LiCaAl₄ (F4̄3m, No. 216); DFT-r2SCAN; volume 19.9 Å³ per atom
Mg₂Ti₂C (R3̄m, No. 166), no spin; DFT-r2SCAN; volume 16.7 Å³ per atom
CaMgAu₅ (I4̄m2, No. 119); DFT-r2SCAN; volume 19.4 Å³ per atom
Ba₂Cd(BO₃)₂ (R3̄m, No. 166); DFT-r2SCAN; volume 13.6 Å³ per atom
KTi₃Cl₆ (P3̄1m, No. 162); r²SCANh; volume 25.8 Å³ per atom
LaAgBi2 (P4/nmm); DFT-r2SCAN; volume 28.7 Å³ per atom
K₂ZrS₃ (Cmc2₁, No. 36); DFT-PBE; volume 29.8 Å³ per atom
K2LiFe3Se4 (C2/m); DFT-r2SCAN; volume 22.4 Å³ per atom
LiMnRhGa (F4̄3m, No. 216); DFT-r2SCAN; volume 13.6 Å³ per atom
RbMg₂HTe₂ (P4/mmm, No. 123); r²SCAN+rVV10; volume 26.2 Å³ per atom
KLi3Bi (P-3m1); DFT-PBE; volume 31.6 Å³ per atom
YbCrO₃ (ytterbium chromite) (Pnma, No. 62); DFT-r2SCAN; volume 10.6 Å³ per atom
Sm₂Ru₂O₇ (Fd3̄m, No. 227); DFT-r2SCAN; volume 12.4 Å³ per atom
Ba₂MnSbO₆ (I4/mmm, No. 139); DFT-r2SCAN; volume 13.4 Å³ per atom
CaLaF5 (P212121), no spin; DFT-r2SCAN; volume 14.4 Å³ per atom
LiYbInPb (Pmmm), no spin; DFT-r2SCAN; volume 24.7 Å³ per atom
NbSeI (R3m, No. 160); r²SCAN+rVV10; volume 26.5 Å³ per atom; vs measured: NbSeI (F-43m): volume 25.95 Å³/atom (diffraction)
CoZn (P4/mmm, No. 123); DFT-r2SCAN; volume 12.1 Å³ per atom
HoAgF4 (I41/amd); DFT-r2SCAN; volume 13.9 Å³ per atom
CaSiF6 (R-3); r²SCAN0; volume 13.9 Å³ per atom
MoP6 (Cmmm); DFT-r2SCAN; volume 18.1 Å³ per atom
AlP₃O₉ (aluminum metaphosphate) (R32, No. 155); r²SCAN+rVV10; volume 15.4 Å³ per atom; vs measured: AlP3O9 (P21/c): volume 13.98 Å³/atom (296 K, diffraction)
BaLaCuGaO₅ (Fmm2, No. 42); DFT-r2SCAN; volume 13.6 Å³ per atom
Ba₃CaAu₂Bi₂ (P4₂/mcm, No. 132); r²SCAN+rVV10; volume 33.1 Å³ per atom
WSb₂O₆ (P2₁/c, No. 14); r²SCANh; volume 13.9 Å³ per atom; vs measured: WSb2O6 (P-1): volume 14.04 Å³/atom (295 K, diffraction)
Li6AlP3 (I-4m2); LAK; volume 14.8 Å³ per atom
Bi₄Te₃Se₃ (R3m, No. 160); r²SCAN+D4; volume 32.3 Å³ per atom
ZnWO₄ (zinc tungstate) (Fd3̄m, No. 227); DFT-HSE06; volume 13.4 Å³ per atom; vs measured: ZnWO4 (P2/c): volume 11.07 Å³/atom (293 K, diffraction)
beta-strontium bromide; r²SCAN+rVV10; volume 33.2 Å³ per atom; vs measured: SrBr2 (P4/n): volume 32.08 Å³/atom (diffraction)
cubic sodium bismuthide; DFT-r2SCAN; volume 27.5 Å³ per atom
K₄FeO₃ (R3, No. 146); r²SCAN+rVV10; volume 20.0 Å³ per atom
MgBe₂TeO₆ (Pc, No. 7); DFT-r2SCAN; volume 9.9 Å³ per atom